DFT results

At the GGA-PBEsol level, RbInS2 in I-4m2 (remark: without LO-TO splitting) shows a highest Γ-point phonon frequency of 293 cm^-1.

According to r²SCAN, ZnHgSeTe in P3m1 (+1.5% biaxial strain in the (001) plane) (remark: without LO-TO splitting) has a highest Γ-point phonon frequency of 212 cm^-1.

At the GGA-PBEsol level, FeNi2Te4 in C2/m (at 5 GPa) (remark: without LO-TO splitting) shows a highest Γ-point phonon frequency of 236 cm^-1.

At the r²SCAN level, Mg2Cd3S4Se in Imm2 (remark: without LO-TO splitting) shows a highest Γ-point phonon frequency of 372 cm^-1.

According to r²SCAN, ZnTe in F-43m (at 2 GPa) (remark: without LO-TO splitting) has a highest Γ-point phonon frequency of 188 cm^-1. In the lab, ZnTe (F-43m) at ambient pressure shows a highest zone-centre phonon of 176.8 cm⁻¹ (inelastic neutron scattering at room temperature).

At the r²SCAN level, sphalerite-type CdSe (-1% biaxial strain in the (110) plane) (remark: without LO-TO splitting) shows a highest Γ-point phonon frequency of 166 cm^-1. Experiment gives unstrained CdSe (zincblende, F-43m) a zone-centre TO phonon of 169 cm⁻¹ (300 K).

At the r²SCAN level, Ge2SSe in I4_1/amd (remark: without LO-TO splitting) shows a highest Γ-point phonon frequency of 189 cm^-1.

At the PBEsol+D3 level, CO2 in P4_2/mnm (at 6 GPa) (remark: without LO-TO splitting) shows a highest Γ-point phonon frequency of 2373 cm^-1. Experimentally, CO2 (alpha-CO2 (cubic), Pa-3) has a highest zone-centre phonon of 2344 cm⁻¹ (film, 65 K, infrared transmission spectroscopy).

At the PET-OMAD-S (machine-learned potential) level, fluorite-type PtSn2 (+2.4% biaxial strain in the (110) plane) (remark: without LO-TO splitting) shows a highest Γ-point phonon frequency of 144 cm^-1.

At the HSE level, MnIrCoPb in F-43m (at 12 GPa) (remark: without LO-TO splitting) shows a highest Γ-point phonon frequency of 228 cm^-1.

According to PET-OMAD-S (machine-learned potential), La2ScGe2 in Immm (remark: without LO-TO splitting) has a highest Γ-point phonon frequency of 223 cm^-1.

According to SevenNet-l3i5 (machine-learned potential), Y3TiO in Pm-3m (remark: without LO-TO splitting) has a highest Γ-point phonon frequency of 297 cm^-1.

According to PET-MAD-S 1.6 (machine-learned potential), beta-WB in Cmcm (+0.5% uniaxial strain along [001]) (remark: without LO-TO splitting) has a highest Γ-point phonon frequency of 644 cm^-1.

At the r²SCAN+D3(BJ) level, CaSc2SnO6 in R3 (on the lattice of CaY2SnO6) (remark: without LO-TO splitting) shows a highest Γ-point phonon frequency of 578 cm^-1.

According to PET-MAD-S 1.6+D3(BJ) (machine-learned potential), chalcopyrite MgGeAs2 (at 2 GPa) (remark: without LO-TO splitting) has a highest Γ-point phonon frequency of 313 cm^-1.

At the GGA-PBEsol level, SrAuZn in Imma (remark: without LO-TO splitting) shows a highest Γ-point phonon frequency of 148 cm^-1.